First-principles data

Mn4GaAl (space group #65), (100)-oriented surface, film thickness 7.8 Å
functional: HISS
density of electronic states g(E) within roughly 0.2 eV on either side of the Fermi level: 0.291 states/eV per atom
largest atomic spin magnetic moment: 4.005 μB

MgPdF6 (space group #148)
functional: DFT-r2SCAN
lattice parameter along the a axis: 4.953 Å
c-axis lattice parameter: 13.55 Å
expt.: a = 4.98 Å (powder)

RbGeF2Cl (space group #11), (010)-oriented surface, film thickness 12.0 Å
functional: DFT-PBEsol
ionization potential (IP): 5.66 eV

MnNiZn6 (space group #123)
functional: PET-OMat-S (machine-learned potential)
formation energy per atom: -0.10 eV per atom

Pt3In2 (space group #194), Lu-for-In substitution (site 1 of 3), substituted fraction x = 1/16
functional: DFT-r2SCAN
lattice parameter along the a axis: 5.611 Å
c-axis lattice parameter: 13.87 Å
⟨dNN⟩ (dopant site, 6-fold coordination): 2.766 Å
relative change in volume per atom: 0.252 %

MgCdZn8Te10 (space group #1)
functional: DFT-r2SCAN
lattice parameter along the a axis: 4.377 Å
b-axis lattice constant: 7.562 Å
c-axis lattice parameter: 18.12 Å

In3Al3PAs5 (space group #6), Si-for-As substitution (site 3 of 5), substituted fraction x = 1/10
functional: GAM
remark: doubtful: the moment doesn't fit the electron count, so bands are partly filled on this k-mesh
total spin moment ms of the cell: 0.554 μB
largest atomic spin magnetic moment: 0.077 μB

Te2SeO7 (space group #31), two-dimensional crystal, 1L
functional: r²SCAN+D3(BJ)
hole effective mass (harmonic mean over directions): 1.695 m₀